Calculated properties

[DFT (r2SCAN)] NdScO3 in Pnma, on the r2SCAN+D4 structure: electronic permittivity = 4.53
[hybrid DFT (HSE06)] CdCl2-type CoCl2 in R-3m, on the r2SCAN+D4 structure (remark: on the structure from r²SCAN+D4): electronic permittivity = 3.39
[RPBE] cubic CdIn2S4: electronic permittivity = 7.19; vs measured: electronic permittivity = 6.5
[revPBE] α-TeO2 in P4_12_12, tetragonal: electronic permittivity = 5.02; vs measured: electronic permittivity = 5.38 (alpha, tetragonal paratellurite, single crystal, along c, 300 K, FT-IR reflectance)
[r²SCAN with independent particles and G0W0's gap] bixbyite In2O3, on the r2SCAN structure: electronic permittivity = 3.88; vs measured: electronic permittivity = 4.08 (single crystal)
[DFT (r2SCAN)] NdPO4 in P21/c, on the r2SCAN+rVV10 structure: electronic permittivity = 3.32
[PBE+D3] KVO3 in Pbcm: electronic permittivity = 3.31
[RPBE] BaTm2ZnO5 in Pnma: electronic permittivity = 4.45
[PBE0] ferroelectric LiNbO3 in R3c: electronic permittivity = 4.48; vs measured: electronic permittivity = 4.5 (single crystal, at 1060 nm, square of refractive index at 1.06 um)
[hybrid DFT (HSE06)] ZnWO4 in P2/c: electronic permittivity = 4.44
[BLYP] Bi2MoO6 in P21/c (remark: it relaxed far from the starting structure): electronic permittivity = 4.89
[DFT (r2SCAN)] tetragonal spinel LiZnNbO4, on the r2SCAN+D4 structure: electronic permittivity = 4.22
[HSE06+D3] cristobalite-type BPO4 in I-4: electronic permittivity = 2.50; vs measured: electronic permittivity = 2.7 (tetragonal I-4, single crystal, in the basal plane, 300 K, FTIR reflectivity)
[DFT (PBEsol)] calcium vanadium oxide (CaV2O6) in C2/m, monoclinic: electronic permittivity = 3.87
[r²SCAN+U+rVV10 with independent particles and G0W0's gap] CdCl2-type FeCl2, on the r2SCAN+U+rVV10 structure: electronic permittivity = 3.87
[PBE+D3] DyFeO3 in Pnma: electronic permittivity = 12.3
[B3LYP] β-PbF2: electronic permittivity = 2.97; vs measured: electronic permittivity = 2.9 (fluorite, approximate value)
[r²SCANh] Be3Al2Si6O18 in P6/mcc: electronic permittivity = 2.38
[hybrid DFT (HSE06)] CdI2-type CoBr2, on the r2SCAN structure (remark: on the structure from r²SCAN): electronic permittivity = 3.84
[PBE+D3] Cs2W3O9(TeO3) in P6_3, hexagonal: electronic permittivity = 4.42
[DFT (LDA)] lithium gadolinium fluoride (LiGdF4) in I4_1/a, tetragonal: electronic permittivity = 2.52
[PBEsol+U] corundum-type Co4Nb2O9, on the r2SCAN+D4 structure (remark: on the structure from r²SCAN+D4): electronic permittivity = 6.24
[HSE06+D3] wolframite-type MgWO4 in P2/c: electronic permittivity = 3.92
[HSEsol] 1:2 ordered perovskite Ba3MgTa2O9: electronic permittivity = 4.12